First-principles data

| Formula | Symmetry | Case | experimental value | Theory | Remark | Result |
|---|---|---|---|---|---|---|
| V₂PdNiSi₂ | R3m, No. 160 | - | - | GGA-PBEsol | - | formation energy from the elements -0.1 eV/atom |
| GeSi₃ | C2/m, No. 12 | at a pressure of 3 GPa | - | LDA | - | computed lowest direct band-gap energy E_dir 0.733 eV |
| NiTaO₄ | Cmmm, No. 65 | - | - | GGA-PBEsol | - | total magnetic moment per atom 0.2 Bohr magnetons per atom |
| TaSi3Ge4 | P-43m | - | - | GGA-PBE | - | atomic volume 23 Å³ per atom |
| Ba₂TiNbO₆ | P4/mmm, No. 123 | - | - | GGA-PBEsol | - | atomic volume 13 Å³ per atom |
| lead telluride | P6₃/mmc, No. 194 | (0001) in-plane biaxial strain of -4.5%, no out-of-plane cell relaxation | unstrained PbTe (Fm-3m): highest zone-centre phonon 31.69 cm⁻¹ (300 K, zone-centre TO phonon) | CHGNet 0.3.0 (machine-learned potential) | without LO-TO splitting | top zone-centre optical mode 104 cm⁻¹ |
| heazlewoodite-type trinickel diselenide | - | - | - | GGA-PBEsol | - | average DOS within approximately ±0.2 eV of the Fermi level 0.443 states/eV per atom |
| Li₂TaNbO₆ | R-3, No. 148 | uniaxially strained by +2% along [1-100], zero transverse strain | - | GGA-PBEsol | - | average nearest-neighbor distance 1.991 Å; min. Ta–1NN distance 1.984 Å; maximum distance from Ta to its first-shell neighbors 1.996 Å |
| wurtzite aluminum phosphide | - | - | - | LDA | - | atomic volume 20 Å³ per atom |
| zincblende zinc telluride | - | - | band gap 2.26 eV (298 K) | GW (G₀W₀@PBE) | - | computed lowest direct band-gap energy E_dir 2.046 eV |
| spinel ZnCr₂Se₄ | - | uniaxially strained by -2.4% along [111] | unstrained ZnCr2Se4 (Fd-3m): ordered moment 3 μB (for Cr, 4.2 K) | GGA-PBEsol | - | maximum spin magnetic moment on a single atom 3.176 μB |
| niobium arsenide | I4₁md, No. 109 | +2% biaxial strain parallel to (001) | unstrained NbAs (body-centred tetragonal, non-centrosymmetric (C4v), I41md): highest zone-centre phonon 275 cm⁻¹ (single crystal, 300 K, Raman spectroscopy) | GGA-PBE | without LO-TO splitting | top zone-centre optical mode 247 cm⁻¹ |
| SbI₃Cl₈ | P-1, No. 2 | uniaxially strained by +1% along [100] | - | r2SCAN+D3(BJ)-ATM | - | lowest Γ-point phonon frequency excluding acoustic modes (imaginary reported as negative) 39.51 cm⁻¹; average ε_∞ 3.996; directionally averaged long-wavelength refractive index 1.999 |
| SrZrO3 | P4/mbm | - | - | PBE0@PBE | - | computed electronic band gap 5.9 eV |
| TiNb₂MoN₄ | P3m1, No. 156 | -1% biaxial strain parallel to (11-20) | - | PET-MAD-S 1.6 (machine-learned potential) | - | atomic volume 10 Å³ per atom |
| NiCuAl₂ | P4/mmm, No. 123 | uniaxially strained by +2% along [001] | - | GGA-PBEsol | - | lattice parameter a 2.862 Å; unit cell dimension c 6.005 Å; mass density 5.949 g cm⁻³; average nearest-neighbor distance 2.499 Å; min. Cu–1NN distance 2.563 Å; maximum distance from Cu to its first-shell neighbors 3.002 Å |
| MnFeCoNi | P2/m | -2.25% biaxial strain in the (001) plane | - | MACE-MPA-0 (machine-learned potential) | - | atomic volume 11 Å³ per atom |
| MgGeO₂ | Pm, No. 6 | - | - | rev-vdW-DF2 | - | mass density 3.674 g cm⁻³; average nearest-neighbor distance 1.914 Å; lattice parameter a 5.373 Å; unit cell dimension b 3.183 Å; unit cell dimension c 6.822 Å; β (conventional cell) 92.19 deg |
| ZrReS2Te2 | P-6m2 | - | - | rev-vdW-DF2 | - | mass density 7.289 g cm⁻³; average nearest-neighbor distance 2.682 Å; lattice parameter a 3.393 Å; unit cell dimension c 13.64 Å; ⟨d⟩ from the Zr site to its 6 NNs 2.941 Å |
| HfSnO₄ | P-4m2, No. 115 | - | - | GW (G₀W₀@PBEsol) | - | computed lowest direct band-gap energy E_dir 3.395 eV |
| HfGe₂SiO₈ | C2/m, No. 12 | - | - | GGA-PBEsol | - | atomic volume 10 Å³ per atom |
| CuMnSb | I-4m2 | +1% biaxial strain in the (100) plane | unstrained CuMnSb (F-43m): ordered moment 3.8 μB (single crystal, for Mn, single-crystal neutron diffraction at low temperature) | rev-vdW-DF2 | - | maximum spin magnetic moment on a single atom 3.891 μB |
| PbSiCSn | P3m1, No. 156 | - | - | rev-vdW-DF2 | - | average DOS within approximately ±0.4 eV of the Fermi level 0.370 states/eV per atom |
| Au3AgCuIn | P-6m2 | at 2.5 GPa | - | vdW-DF | - | average DOS within approximately ±0.2 eV of the Fermi level 0.304 states/eV per atom |
| rocksalt zinc oxide | - | - | ZnO (P63mc): volume 11.90 Å³/atom (293 K, diffraction) | r2SCAN+rVV10 | - | atomic volume 10 Å³ per atom |
| In3GaN4 | R3m | - | - | r²SCAN | - | atomic volume 15 Å³ per atom |
| Li₅Ni₃As₄O₁₆ | Pm, No. 6 | - | - | PBE+U | - | formation energy from the elements -1.8 eV/atom |
| CuIn₂Al₃O₈ | Cm, No. 8 | - | - | GGA-PBE | - | min. In–1NN distance 2.139 Å; maximum distance from In to its first-shell neighbors 2.328 Å |
| Co₃PO₄F₃ | R3, No. 146 | - | - | vdW-DF-cx | - | total magnetic moment per atom 0.8 Bohr magnetons per atom |
| Cd4S3Te | R-3m | - | - | PET-OMAD-S (machine-learned potential) | without LO-TO splitting | top zone-centre optical mode 249 cm⁻¹ |
| ZrNbN₂ | P3m1, No. 156 | - | - | GGA-PBEsol | - | total DOS at the Fermi energy 0.810 states/eV per atom; mean magnitude of the group velocity on the Fermi surface 2.685 10⁵ m/s |
| TaTiN2 | Imm2 | - | - | GGA-PBE | - | atomic volume 10 Å³ per atom |